TiMoS$_{2}$Te$_{2}$ [P3m1, no. 156], chlorine replacing sulfur (Cl$_{S}$) (next to 3 Mo), substituted fraction x = 1/8 by MACE-MPA-0 (machine-learned potential) (remark: doubtful: it includes the strain energy of another functional's geometry) -> substitution energy 0.20 eV
Ru4CoNiAl6 [Cmmm], neutral Al vacancy (8-fold site), 36-atom cell by DFT (PBEsol) -> net spin moment of the cell 2.613 μB, largest spin moment on one atom 0.794 μB
ordered AlAs$_{0.5}$Sb$_{0.5}$ [Pmn2$_{1}$, no. 31] by DFT (PBE) -> transverse speed of sound in a polycrystal 2.935 km/s, elastic Debye temperature 324.7 K
Zr$_{4}$AlPb [P-6m2, no. 187], scandium replacing zirconium (Sc$_{Zr}$) (next to 2 Al, 3 Pb and 6 Zr), substituted fraction x = 1/24 by DFT (PBEsol) -> substitution energy -0.16 eV
KAu$_{4}$Sn$_{2}$ [I4/mcm, no. 140] by WC -> density of states within about 0.4 eV of the Fermi level 0.337 states/eV per atom
AlHfN$_{2}$F [P-6m2, no. 187] by revPBE (remark: doubtful: it includes the strain energy of another functional's geometry) -> energy of formation -1.42 eV per atom
Ti$_{2}$Te$_{2}$P [R-3m, no. 166], 2D slab, 3L by rev-vdW-DF2 -> density of states within about 0.2 eV of the Fermi level 0.467 states/eV per atom
ordered Mg$_{0.5}$Zn$_{0.5}$O [R-3m, no. 166] by DFT-LDA -> calculated smallest direct gap 2.484 eV [experiment: Mg0.5Zn0.5O (alloy, P63mc): band gap = 4.5 eV (film)]
In2AlP3 [P1] by DFT (PBEsol) -> volume 23.6 Å³ per atom
MnP-type nickel germanide, (1 0 0) surface, 5.4-Å-thick slab by DFT (PBE) -> mean distance to the nearest neighbour 2.356 Å, distance between the film's outermost nuclei 4.870 Å, shortest distance between two atoms 2.316 Å
ordered SnSe$_{1.25}$S$_{0.75}$ [Cm, no. 8], 2D slab, 1L by rVV10 (remark: doubtful) -> ionization potential 6.17 eV
scheelite-type bismuth arsenate, (0 0 1) surface, 11.9-Å-thick slab by RPBE (remark: doubtful: it includes the strain energy of another functional's geometry) -> surface energy 0.26 J/m²
ordered TiTaSi$_{1.5}$Ge$_{0.5}$ [Pm, no. 6], indium replacing germanium (In$_{Ge}$), substituted fraction x = 1/4 by r2SCAN meta-GGA -> lattice constant a 4.693 Å, lattice constant b 3.504 Å, lattice constant c 7.718 Å, mean distance from the doped site to its 8 nearest neighbours 2.808 Å, change in volume per atom 1.435 %
alpha-platinum dioxide [P-3m1, no. 164], 2D slab, 3L by rev-vdW-DF2 -> mean electron mass 0.98 electron masses
ordered CdSn$_{0.5}$Ge$_{0.5}$O$_{3}$ [R3, no. 146], antimony replacing germanium (Sb$_{Ge}$), substituted fraction x = 1/4 by PBE+D3(BJ) (remark: doubtful: it includes the strain energy of another functional's geometry) -> substitution energy 1.11 eV
Li$_{6}$ZnCl$_{8}$ [Fm-3m, no. 225], neutral native chlorine interstitial (Cl$_{i}$), 30-atom simulation cell by DFT (PBEsol) -> largest shift of a host atom 1.814 Å
W$_{3}$Mo$_{4}$ [R3m, no. 160], chromium replacing tungsten (Cr$_{W}$) (next to 4 Mo and 4 W), substituted fraction x = 1/12 by TPSS (remark: doubtful: it includes the strain energy of another functional's geometry) -> substitution energy 0.38 eV
beta-MgPd$_{3}$ [Pm-3m, no. 221] by DFT-LDA -> density of states within about 0.4 eV of the Fermi level 0.839 states/eV per atom
Cr3NiSb4 [P-3m1], As substituting for Sb (next to 6 Cr), 6.25% As by DFT (PBEsol) -> lattice constant a 3.908 Å, lattice constant c 11.13 Å, mean distance from the doped site to its 6 nearest neighbours 2.512 Å, change in volume per atom -1.692 %
SbSeI (antimony selenoiodide) [Pnma, no. 62], neutral native iodine interstitial (I$_{i}$), 24-atom cell, μ$_{i}$ = μ$_{i}$(pure element) by DFT-LDA (remark: doubtful: it includes the strain energy of another functional's geometry) -> defect formation energy 1.44 eV
erniggliite (Tl$_{2}$As$_{2}$SnS$_{6}$), lead replacing arsenic (Pb$_{As}$), substituted fraction x = 1/6 by r2SCAN meta-GGA -> lattice constant a 6.755 Å, lattice constant c 7.292 Å, mean distance from the doped site to its 3 nearest neighbours 2.657 Å, change in volume per atom 1.121 %
MgZn$_{5}$S$_{3}$Se$_{3}$ [P3m1, no. 156], neutral zinc vacancy (V$_{Zn}$) (site 4 of 5), 36-atom simulation cell by r2SCAN+D3(BJ) (remark: doubtful: the moment doesn't fit the electron count, so bands are partly filled on this k-mesh) -> net spin moment of the cell 0.717 μB, largest spin moment on one atom 0.068 μB
BiSbSeTe$_{2}$ [R3m, no. 160], 2D slab, 3L by PET-OMat-S+D3(BJ) (machine-learned potential) -> cleavage energy 0.41 J/m²
In2TeSe [R3m], sheet, 3 layers by MACE-MPA-0+D3(BJ) (machine-learned potential) -> cleavage energy 0.31 J/m²
FeNi$_{2}$ [I4/mmm, no. 139], (0 0 1) surface, 21.2-Å-thick slab by DFT (PBE) -> density of states within about 0.2 eV of the Fermi level 0.867 states/eV per atom, spin polarisation near the Fermi level -59.79 %, largest spin moment on one atom 2.662 μB
NaAgCO$_{3}$ [P6$_{3}$/mmc, no. 194] by r2SCAN meta-GGA (remark: doubtful) -> hole mass (harmonic mean over directions) 1.653 m_e
beta-cobalt, (1 1 1) surface, 8.0-Å-thick slab by DFT (PBE) -> density of states within about 0.2 eV of the Fermi level 0.748 states/eV per atom, spin polarisation near the Fermi level -60.58 %, largest spin moment on one atom 1.758 μB
ordered In$_{0.5}$Ga$_{0.5}$As$_{0.75}$Sb$_{0.25}$ [Cm, no. 8], (0 1 0) surface, 6.3-Å-thick slab by DFT (PBEsol) -> mean distance to the nearest neighbour 2.535 Å, distance between the film's outermost nuclei 5.104 Å, shortest distance between two atoms 2.443 Å
LiPd$_{2}$Sn [Fm-3m, no. 225], iron replacing palladium (Fe$_{Pd}$), substituted fraction x = 1/16 by PET-OMat-S (machine-learned potential) -> substitution energy 1.66 eV
PdAuCu$_{2}$Sn$_{2}$ [I4mm, no. 107], (1 0 0) surface, 8.0-Å-thick slab by DFT (PBE) -> mean distance to the nearest neighbour 2.655 Å, distance between the film's outermost nuclei 6.157 Å, shortest distance between two atoms 2.587 Å
Mn$_{2}$Fe$_{3}$ [C2/m, no. 12], (1 0 0) surface, 6.9-Å-thick slab by DFT-LDA (remark: doubtful) -> surface energy 3.79 J/m²
Fe5CoPt2Ni2 [Pmm2], Cu substituting for Fe (next to 4 Co, 4 Fe and 4 Pt), 20% Cu by DFT (PBEsol) -> lattice constant a 2.603 Å, lattice constant b 3.531 Å, lattice constant c 12.98 Å, mean distance from the doped site to its 12 nearest neighbours 2.579 Å, change in volume per atom 0.067 %